With GGA-PBEsol, we obtain for silver metaborate (AgBO2) in C2/c a calculated minimum direct band gap of 1.821 eV.
With HSE06, we obtain for SrBeAsH in P3m1 a calculated minimum direct band gap of 3.081 eV.
Calculations on a sheet of HfSn2S3Se3 in R3 (3 layers) with HSEsol yield a calculated minimum direct band gap of 1.335 eV.
Calculations on In3Ga2As5(100) in C2 (9.4 Å slab) with r²SCAN (remark: doubtful: the cells may differ in a second way, such as a distortion that only some of them made, so their differences needn't come from the stated change) yield a calculated minimum direct band gap of 1.173 eV.
Calculations on RhAsTe(100) in Pca2_1 (9.2 Å slab) with GW (G0W0@r²SCAN) (remark: doubtful) yield a calculated minimum direct band gap of 0.745 eV.
Measurements on bulk HfO2 (monoclinic, P21/c) find a smallest direct gap of 5.61 eV (powder, 300 K, diffuse reflectance). Calculations on monoclinic hafnium oxide(110) (10.8 Å slab) with HSE12 yield a calculated minimum direct band gap of 5.704 eV.
With HISS, we obtain for InSnBr3 in R3c a calculated minimum direct band gap of 2.292 eV.
With LDA, we obtain for a sheet of HfSn2S4Se2 in C2/m (3 layers) a calculated minimum direct band gap of 0.488 eV.
Calculations on the (010) surface of Zn2SiF8 in C2/m (9.7 Å film) with HISS yield a calculated minimum direct band gap of 7.281 eV.
With HSE06+D3, we obtain for a two-dimensional crystal of Hf2S3Se in Pm (1-layer slab) a calculated minimum direct band gap of 1.734 eV and a hole effective mass (harmonic mean over directions) of 0.240 m₀.
Calculations on Sn2GeSi2(100) in C2/m (10.4 Å film with H-terminated surfaces) with r²SCAN yield a calculated minimum direct band gap of 0.332 eV.
With HISS, we obtain for SrSn2Te3(11-20) in P-3m1 (9.0 Å slab) a calculated minimum direct band gap of 2.002 eV.
With HSEsol, we obtain for Mg2HgZn2Se5(100) in I-4m2 (8.3 Å slab) a calculated minimum direct band gap of 2.208 eV.
Calculations on a two-dimensional crystal of Hf3TiS2Se6 in C2/m (1-layer slab) with optPBE-vdW yield a calculated minimum direct band gap of 0.233 eV.
Calculations on ScInZnSe3 in Cmcm with r²SCAN yield a calculated minimum direct band gap of 1.477 eV.
With MS1, we obtain for InAl4P4As(100) in Imm2 (7.9 Å slab) a calculated minimum direct band gap of 2.009 eV.
With HISS, we obtain for Ga5N2P2As(100) in Imm2 (3.6 Å slab) a calculated minimum direct band gap of 1.695 eV.
Calculations on CaTl2Br4(100) in C2/m (6.1 Å slab) with HSE06 yield a calculated minimum direct band gap of 4.443 eV.
Calculations on K2PdS2 in Immm with HISS yield a calculated minimum direct band gap of 3.417 eV.
Calculations on the (100) surface of Cd3Zn2Se2Te3 in Imm2 (4.3 Å film) with PBEsol+D3(BJ) yield a calculated minimum direct band gap of 1.625 eV.
Calculations on Ga2GeTe in I-42d with HISS yield a calculated minimum direct band gap of 1.283 eV.
With mBEEF, we obtain for a sheet of Sn3Pt2S10 in C2/m (2 layers) a calculated minimum direct band gap of 2.056 eV.
Experiment gives Mg3N2 (anti-bixbyite, Ia-3) a band gap of 2.8 eV. Calculations on magnesium nitride (Mg3N2) in R-3c with sX-LDA yield a calculated minimum direct band gap of 1.886 eV.
In the lab, bulk BiSb3Te6 (alloy, R-3m) shows a band gap of 0.17 eV (FTIR absorption edge). With GGA-PBEsol, we obtain for BiSb3Te6(010) in P2_1/m (8.5 Å slab) a calculated minimum direct band gap of 0.617 eV.